Simulation summary

| compound | space group | system | functional | remark | result | measured |
|---|---|---|---|---|---|---|
| SrCu2SnSe4 | Ama2 | - | PBEsol | - | cell volume per atom 24.5 Å³/atom | - |
| rhombohedral ordered In₁.₅Al₀.₅O₃ | R3̄, #148 | R3 order with 12% unlike pairs | PBEsol | - | me* 0.20 m_e | - |
| monoclinic aluminum chloride | C2/m, #12 | -0.5% uniaxial strain along [010] | PBE+D3(BJ) | - | calculated Eg (direct) 5.234 eV | - |
| monoclinic ordered Hf₀.₂₅Zr₀.₇₅S₂ | C2/m, #12 | - | LDA | - | density of electronic states g(E) within roughly 0.4 eV on either side of the Fermi level 0.271 states/eV per atom | - |
| tetragonal PtZnAl₄ | I422, #97 | -1.6% uniaxial strain along [001] | LDA | - | density of electronic states g(E) within roughly 0.2 eV on either side of the Fermi level 0.342 states/eV per atom; total energy per atom referenced to zero strain 2.379 meV atom⁻¹; longitudinal stress in uniaxial tension (+) or compression (−) -3.179 GPa | - |
| orthorhombic Ga₂AlAs₃ | C222, #21 | - | GFN1-xTB (tight binding) | - | cell volume per atom 23.2 Å³/atom | - |
| tetragonal In₃PSb₂ | I4̄m2, #119 | +0.5% biaxial strain in the (001) plane | PBE+D3(BJ) | - | total energy per atom referenced to zero strain 0.313 meV atom⁻¹; mean in-plane stress σ∥ (positive = tensile) 0.311 GPa | - |
| hexagonal Mo₃ReS₈ | P6̄m2, #187 | +3% biaxial strain in the (0001) plane | PBE+D3(BJ) | doubtful | density of electronic states g(E) within roughly 0.4 eV on either side of the Fermi level 0.256 states/eV per atom; spin polarization near the Fermi level 17.95 % | - |
| TiGe | R-3m | on the lattice of PbGe | rev-vdW-DF2 | - | net magnetization 0.49 Bohr magnetons per atom | - |
| SnSSe | P3m1 | - | LDA (VWN) | doubtful: the gap is so narrow that the bands may be inverted | me* 0.28 m_e | - |
| cubic tin nitride | I4̄3d, #220 | - | HSE06@PBE | - | calculated energy band gap 1.02 eV | Sn3N4 (Fd-3m): band gap = 1.6 eV (powder, soft X-ray absorption and emission spectroscopy) |
| wurtzite aluminum nitride | P6₃mc, #186 | - | LDA | - | static relative permittivity 8.4 | static permittivity = 9.1 (zero frequency) |